At the PBEsol level, PbHfO3 (Pbam) shows an incompressibility of 134 GPa. When it is measured, the bulk modulus is 142 GPa (orthorhombic perovskite).

At the r²SCAN+D3 level, orthorhombic FeLaO3 shows a Fe spin magnetic moment m_s of 3.79 Bohr magnetons. When it is measured, the ordered moment is 4.6 μB (orthorhombic perovskite, for Fe).

According to optB88-vdW, Cs2HgSe2 (Pbam, #55) has a cell parameter a of 8.281 Å, a unit-cell edge length b of 10.303 Å and a length of lattice vector c of 4.760 Å. When it is measured, a = 8.185, b = 10.33, c = 4.711 Å (single crystal, 100 K, single-crystal X-ray diffraction, on the paper's own axes).

According to B3LYP, AsS4Tl3 fangite (based on the r²SCAN-rVV10 crystal structure) (remark: it relaxed far from the starting structure) has a computed smallest direct band-gap energy E_g,dir of 2.65 eV. In experiments on AsS4Tl3 (Pnma), the band gap is 1.8 eV.

At the rVV10 level, hcp Tl shows an average volume per atom of 31.5 A^3/atom. Experimentally, Tl (P63/mmc) has a volume of 28.57 Å³/atom (297 K, diffraction).

According to r²SCAN with independent particles and G0W0's gap, at 589 nm, alpha-Al2O3 (R-3c) (on the r2SCAN structure) has a refractive index n of 1.67 and an optical birefringence of 0.00925. Measurements on it find a refractive index of 1.76 (sapphire, visible) and a size of the birefringence of 0.008 (corundum, ruby and sapphire varieties).

At the vdW-DF2 level, Heusler GaHfPd2 shows a ΔE_f of -0.58 eV atom⁻¹.

According to HSE06, Tl3VS4 (I-43m) has an average volume per atom of 27.9 A^3/atom. In the lab, it shows a volume of 26.41 Å³/atom (diffraction).